Simulation summary

Crystal; Symmetry; System; Theory; Remark; Result; measured
B2AlN3; P3m1; -; GGA-PBEsol; -; "length of lattice vector a 2.738 angstrom; cell length c 13.63 angstrom"; -
In6SbAs2P3; P31m; lead at the indium position (next to 1 As and 3 P), with 16.7% lead; r2SCAN meta-GGA; doubtful; "total spin magnetic moment of the cell 0.375 Bohr magnetons; largest atomic spin magnetic moment 0.054 Bohr magnetons"; -
InBi; P4/nmm; (100) surface, 9.8 Å film; GGA-PBEsol; -; work function 4.01 eV; -
IrO2; P42/mnm; (110) surface, 16.0 Å film; DFT-LDA; doubtful: it includes the strain energy of another functional's geometry; E_surf 1.93 J/m2; -
TaW; Cmmm; neutral W vacancy, 32-atom cell; GGA-PBE; -; electronic DOS in a window of about ±0.4 eV centered on the Fermi energy 0.806 states/eV per atom; -
cubic BaF2; -; -; HSE06 hybrid DFT; -; calculated bandgap 8.57 eV; band gap 11.0 eV (cubic fluorite)
D03 Fe3Ni; -; -; GGA-PBEsol; -; magnetization M 2.11 μB per atom; -
Pb; -; (0001) thin film, thickness of about 12 Å, with substitution of the outermost Pb by Li; GGA-PBE; doubtful; electronic DOS in a window of about ±0.2 eV centered on the Fermi energy 0.637 states/eV per atom; -
MnPSe3; C2/m; -; DFT-LDA; -; calculated bandgap 0.00 eV; MnPSe3 (rhombohedral van der Waals layered, R-3): band gap 2.27 eV (optical absorption)
Ba2SO5; C2/m; -; PW91; -; effective mass of electrons 0.47 m_0; -
(001) MnP-type NiSi surface; -; 14.1 Å thick layer; GGA-PBE; -; E_surf 1.88 J/m2; -
(11-20) TlPb surface; R-3m; 6.9 Å thick layer; SevenNet-0 (machine-learned potential); -; E_surf 0.17 J/m2; -
BN; -; silicon at the nitrogen position in a sheet, 1 in every 16 substituted; GGA-PBEsol; -; "calculated widest DOS gap near the Fermi level EF 2.490 eV; calculated energy separation between the highest filled and lowest empty states 0.745 eV"; -
(010) FeB-type LaSi surface; -; 4.0 Å thick layer; GGA-PBEsol; -; E_surf 1.03 J/m2; -
Pd4AuAgSn4; Pm; -; revTPSS; -; electronic DOS in a window of about ±0.4 eV centered on the Fermi energy 0.327 states/eV per atom; -
(010) AlTaO4 surface; C2/c; 10.0 Å thick layer; GGA-PBE; doubtful: it includes the strain energy of another functional's geometry; E_surf 1.50 J/m2; -